Calculated properties

compound & space group & case & observed & functional & remark & result \\
\hline
ordered Si2.5Ge0.5C2 & I-4m2, no. 119 & +1.5% [001] uniaxial strain & - & SCAN & - & density of states N(E) averaged over approximately E_F ± 0.2 eV 0.140 states/eV per atom \\
hexagonal ReB2 & P6_3/mmc, no. 194 & +1% [1-100] uniaxial strain & unstrained ReB2 (P63/mmc): density 12.7 g/cm³; unstrained ReB2 (hexagonal ReB2 type, P63/mmc): a = 2.901, c = 7.482 Å (powder X-ray diffraction) & DFT (PBEsol) & - & a-axis length 2.915 Å; lattice parameter c 7.457 Å; volumetric mass density 12.65 g/cc; average nearest-neighbor distance 1.957 Å; distance from rhenium to the closest atom in its first coordination shell 2.224 Å; longest Re–X distance (X = first-shell neighbor) 2.258 Å \\
BiSbSeTe2 & - & two-dimensional crystal, +3% equibiaxial in-plane strain & - & DFT (PBE) & - & calculated smallest direct gap 0.928 eV \\
CsPbBr2I & P4/mmm & -0.8% biaxial strain in the (100) plane & - & PBE+D3 & without LO-TO splitting & highest optical phonon frequency at Γ 94 cm⁻¹ \\
Al3Ga3PSb5 & P3m1, no. 156 & - & - & DFT-LDA & - & a-axis length 4.239 Å; lattice parameter c 20.75 Å; volumetric mass density 4.780 g/cc; average nearest-neighbor distance 2.563 Å \\
stannite ZnCu2GeSe4 & I-42m, no. 121 & - & density 5.52 g/cm³ (stannite, X-ray), a = 5.61, c = 11.047 Å (stannite, 300 K) & r2SCAN meta-GGA & - & volumetric mass density 5.536 g/cc; average nearest-neighbor distance 2.406 Å; a-axis length 5.580 Å; lattice parameter c 11.20 Å; average Ge-site bond length (4 nearest neighbors) 2.413 Å \\
ZrSeTe & - & two-dimensional crystal, at the lattice parameters of MoSeTe & - & DFT (PBEsol) & - & density of states N(E) averaged over approximately E_F ± 0.2 eV 1.243 states/eV per atom \\
WTaTe4 & P-6m2 & - & - & r2SCAN meta-GGA & doubtful: it includes the strain energy of another functional's geometry & heat of formation -0.24 eV per atom \\
Cr2Mo2CN3 & P3m1, no. 156 & - & - & r2SCAN meta-GGA & - & density of states N(E) averaged over approximately E_F ± 0.4 eV 0.482 states/eV per atom \\
C4Si & R-3m & - & - & r2SCAN meta-GGA & - & isotropic shear modulus μ (Hill approximation) 283.6 GPa; VRH Young's modulus 647.9 GPa; elastic stiffness c11 661.4 GPa; elastic stiffness c12 113.8 GPa; elastic stiffness c13 80.74 GPa \\
Zn2CdMgO4 & P3m1, no. 156 & - & - & SevenNet-l3i5 (machine-learned potential) & - & frequency of the lowest Γ-point optical mode (negative values denote imaginary frequencies) 54.43 cm⁻¹ \\
low quartz (SiO2) & - & under biaxial strain of +3% in the (0001) plane, other dimensions fixed & - & r2SCAN+D3(BJ)-ATM & - & strain energy 6.507 meV/atom; average in-plane stress (tensile positive) 2.594 GPa \\